Within r2SCAN meta-GGA, cubic Al2NSc6 (#225) (remark: without LO-TO splitting) is found to have a highest Γ-point phonon frequency of 477 1/cm.

Experiment gives ILi (Fm-3m) a highest zone-centre phonon of 144 cm⁻¹ (film, far-infrared transmission). cubic ILi (#225) was studied in vdW-DF-cx (remark: without LO-TO splitting), where its highest Γ-point phonon frequency equals 167 1/cm.